First-principles data

compound & symmetry & case & method & remark & bulk modulus B$_0$ [GPa] & expt. \\
\hline
SrAg$_2$Se$_2$ & I4/mmm, no. 139 & - & PET-OMAD-S+D3(BJ) (machine-learned potential) & - & 59 & - \\
AlRh6Si4 & P-6m2 & - & DFT-PBEsol & - & 224 & - \\
Hf4Ni4AlGaSb2 & I-4 & - & DFT-PBEsol & - & 142 & - \\
ScIrCoGa & F$\bar{4}$3m, no. 216 & - & BEEF-vdW & - & 165 & - \\
ordered Sc$_{0.8}$Al$_{0.2}$N & I4/m, no. 87 & - & DFT (r2SCAN) & - & 219 & - \\
RbCsO & F-43m & - & DFT-PBEsol & - & 26 & - \\
CdHgSSe & P3m1, no. 156 & - & DFT-PBEsol & - & 55 & - \\
InBPAs & P3m1 & - & DFT (LDA) & - & 89 & - \\
TaIr$_2$Ga & P4/mmm, no. 123 & - & PET-OMat-S (machine-learned potential) & - & 241 & - \\
YInW2O8 & P-3m1 & - & DFT-PBEsol & - & 33 & - \\
LaZnIn$_2$ & P4/mmm, no. 123 & - & PET-OMat-S (machine-learned potential) & - & 48 & - \\
WTaMo$_4$ & Cmmm, no. 65 & - & EAM (force field) & - & 268 & - \\
TlZnInCl$_6$ & P312, no. 149 & - & PET-MAD-S 1.6 (machine-learned potential) & - & 22 & - \\
zinc-blende copper monobromide & - & pressure: 2 GPa & DFT-PBEsol & - & 65 & CuBr (F-43m): bulk modulus 36.6 GPa (powder, high-pressure neutron diffraction) \\
Sc2SSe2 & Immm & - & DFT-PBEsol & - & 54 & - \\
Mg$_3$MnFe$_2$Pt$_6$ & Cmmm, no. 65 & - & DFT-PBEsol & not the ground state; doubtful: it relaxed to a cell whose proportions differ from the given one's by over 8% & 164 & - \\
Hf$_2$SnPtS$_8$ & C2/m, no. 12 & - & MACE-MPA-0 (machine-learned potential) & - & 44 & - \\
RbIF6 & R-3m & - & PET-MAD-S 1.6 (machine-learned potential) & - & 18 & - \\
Ca$_2$PSb$_2$ & Immm, no. 71 & - & MACE-MPA-0 (machine-learned potential) & - & 49 & - \\
NbWGe$_2$Si$_2$ & P4mm, no. 99 & - & DFT-PBEsol & - & 188 & - \\
TaHfW$_3$ & I4mm, no. 107 & - & DFT-PBEsol & - & 232 & - \\
LiCu$_2$P$_2$ & I4/mmm, no. 139 & - & DFT-PBEsol & - & 103 & - \\
InB$_6$P$_7$ & Imm2, no. 44 & - & MACE-MPA-0 (machine-learned potential) & - & 117 & - \\
LaYMo$_2$B$_2$N$_2$ & P4mm, no. 99 & - & DFT-PBEsol & - & 186 & - \\
MoRh$_2$ & P6$_3$/mmc, no. 194 & - & DFT-PBEsol & - & 286 & - \\
Sc$_3$IrIn$_2$Al$_3$ & P$\bar{6}$2m, no. 189 & - & DFT-PBEsol & - & 94 & - \\
CaBeZn$_2$O$_4$ & I$\bar{4}$2m, no. 121 & - & SevenNet-l3i5 (machine-learned potential) & - & 93 & - \\
LiSr2CuSb2 & P-6m2 & - & PET-MAD-S 1.6 (machine-learned potential) & - & 41 & - \\
Li$_4$OI$_2$ & I4/mmm, no. 139 & - & DFT-PBEsol & - & 24 & - \\
MgCdZn$_2$Te$_4$ & R3m, no. 160 & - & DFT-PBEsol & - & 43 & - \\
SrZnSi$_2$N$_4$ & I$\bar{4}$, no. 82 & - & PET-OMAD-S+D3(BJ) (machine-learned potential) & - & 150 & - \\
InGa$_2$AlSb$_4$ & Amm2, no. 38 & - & MACE-MPA-0 (machine-learned potential) & - & 47 & - \\